Calculated properties

formula  symmetry  functional  remark  result  observed
HoGaO3  P63cm  HSE06  4f levels left out  calculated VBM–CBM gap 4.7 eV  -
Li$_5$P  R3m  r2SCAN  -  ΔE$_f$ -0.5 eV atom⁻¹  -
AlF$_2$MoNaO$_4$  P2$_1$/c  r2SCAN  -  ΔE$_f$ -2.8 eV atom⁻¹  -
O$_4$Sn$_3$  C2/m  HSE06  -  calculated smallest direct gap 2.54 eV  -
NiZn  I4$_1$/amd  r2SCAN  -  volume per atom 12 Å³ per atom  NiZn (Pm-3m): volume = 12.30 Å³/atom (diffraction)
LiCa₂IrN₂  Pmmm, No. 47  r2SCAN  -  volume per atom 16 Å³ per atom  -
O$_2$Sc$_2$Se$_{11}$Ta$_4$  P$\bar{3}$m1  r2SCAN+rVV10  the magnetic order is undecided  total magnetic moment per atom 0.1 μB per atom  -
TbScTa2O8  P2  r2SCAN  -  static dielectric constant ε$_0$ 24  -
H$_6$IrPbRb  F$\bar{4}$3m  G0W0 with spin-orbit coupling  -  calculated VBM–CBM gap 3.0 eV  -
BiSnTe$_4$  P$\bar{3}$m1  r2SCAN+rVV10  -  width of the photon-energy interval showing hyperbolic behaviour 0.00 eV; chroma C* 3; L* value 86; color coordinate a* -3; b* -2; solar absorptance α$_s$ (flat surface) 35 %  -
BrClOV  C2  r2SCAN+rVV10  -  ΔE$_f$ -1.8 eV atom⁻¹  -
zinc-blende BePo  F$\bar{4}$3m  r2SCAN  -  volume per atom 25 Å³ per atom  -
Al$_8$B$_{12}$Ca$_3$  P4/mmm  PBEsol  -  mass density 2.52 g/cc; density of states at the Fermi level 0.16 per eV per atom  -
Ga$_4$P$_4$S$_{13}$Se$_3$  P1  r2SCAN+rVV10  -  electron effective mass 1.26 mₑ  -
BiIS  Pmmn  r2SCAN+rVV10  -  volume per atom 35 Å³ per atom  BiIS (Pnma): volume = 29.62 Å³/atom (diffraction)
As$_2$Cu$_2$Sr  I4/mmm  PBEsol  -  volume per atom 18 Å³ per atom  -